How well do first-principles methods describe K2NaAg3C6N6 (P-31m)?

### Lattice constant a
| source | value | notes |
|---|---|---|
| r2SCAN | 6.88 Å | calculated |
| HSE06 | 7.215 Å | calculated |
| PBEsol | 6.85 Å | calculated |
| experiment | 7.051 Å | diffraction |

### Volume
| source | value | notes |
|---|---|---|
| r2SCAN | 19.79 Å³/atom | calculated |
| experiment | 20.51 Å³/atom | diffraction |

### Lattice constant c
| source | value | notes |
|---|---|---|
| HSE06 | 8.556 Å | calculated |
| r2SCAN | 8.688 Å | calculated |
| PBEsol | 8.656 Å | calculated |
| experiment | 8.577 Å | diffraction |